{"formula": "MgTiO3", "sg": "No. 15", "xc": "rigid-ion Morse (force field)", "lowest optical phonon at the zone centre (negative if imaginary) [cm⁻¹]": 115.6}
{"formula": "Li2O", "sg": "Fm-3m", "case": "+2% biaxial strain in the (111) plane", "xc": "PET-MAD-S 1.6 (machine-learned potential)", "remark": "without LO-TO splitting", "top optical phonon [cm-1]": 551, "measured": "unstrained Li2O (antifluorite, Fm-3m): highest zone-centre phonon 520 cm⁻¹ (powder, Raman spectroscopy)"}
{"formula": "hexagonal MnSb", "case": "biaxial ε∥ = -2%, (0001) plane", "xc": "SevenNet-0 (machine-learned potential)", "energy relative to the unstrained cell [meV/atom]": 5.439, "mean in-plane stress, positive in tension [GPa]": -2.270}
{"formula": "VWTaC3", "sg": "No. 156", "xc": "PET-OMAD-S (machine-learned potential)", "elastic constant C44 [GPa]": 199.4, "Poisson's ratio (Hill average)": 0.291, "longitudinal speed of sound in a polycrystal [km/s]": 6.466, "transverse speed of sound in a polycrystal [km/s]": 3.510, "elastic Debye temperature [K]": 541.0}
{"formula": "TiVO4", "sg": "P21/m", "case": "-1.5% biaxial strain in the (100) plane", "xc": "PBE+U", "remark": "doubtful", "hole mass (harmonic mean over directions) [m_e]": 4.410}
{"formula": "HgSiNP", "sg": "No. 156", "xc": "optB88-vdW", "volume [Å³/atom]": 17.8}
{"formula": "MgZnSi2O6", "sg": "No. 8", "case": "[010] axis strained by +2%, remaining dimensions unchanged", "xc": "optB88-vdW", "remark": "doubtful", "hole mass (harmonic mean over directions) [m_e]": 2.422}
{"formula": "LaNiSnH2", "sg": "P63/mmc", "case": "+1.5% uniaxial strain along [0001]", "xc": "PET-OMat-S (machine-learned potential)", "volume [Å³/atom]": 14.9}
{"formula": "ZrTa2TiSi4", "sg": "No. 25", "case": "under uniaxial strain of +1.5% in the [010] direction", "xc": "PBEsol", "density of states within about 0.2 eV of the Fermi level [states/eV per atom]": 0.557}
{"formula": "rhombohedral BaTiO3", "sg": "No. 160", "case": "biaxial ε∥ = +1%, (0001) plane", "xc": "rigid-ion Morse (force field)", "remark": "doubtful", "volume [Å³/atom]": 13.0, "measured": "unstrained BaTiO3 (R3m): volume 12.84 Å³/atom (diffraction)"}
{"formula": "Zn2SbBr", "sg": "R3m", "xc": "LDA", "lowest optical phonon at the zone centre (negative if imaginary) [cm⁻¹]": 28.86}
{"formula": "InGa5Sb2As4", "sg": "Pm", "xc": "PET-OMAD-S (machine-learned potential)", "lowest optical phonon at the zone centre (negative if imaginary) [cm⁻¹]": 34.23}
{"formula": "SeS", "sg": "No. 5", "case": "C2-ordered, unlike-pair fraction 33%", "xc": "PBE+D3(BJ)", "volume [Å³/atom]": 24.0}
{"formula": "zinc-blende MgSe", "xc": "PBE+D4", "calculated band gap [eV]": 2.39, "measured": "band gap 4.05 eV (zinc blende, 300 K)"}
{"formula": "InAlP2", "sg": "No. 115", "xc": "PBEsol", "lattice constant a [Å]": 4.008, "lattice constant c [Å]": 5.662, "density [g/cm³]": 3.721, "mean distance to the nearest neighbour [Å]": 2.421, "shortest distance from P to its first shell of neighbours [Å]": 2.386, "longest distance from P to its first shell of neighbours [Å]": 2.525}
{"formula": "Pb2OS", "sg": "P-4m2", "xc": "HSE06@PBE", "calculated smallest direct gap [eV]": 1.109}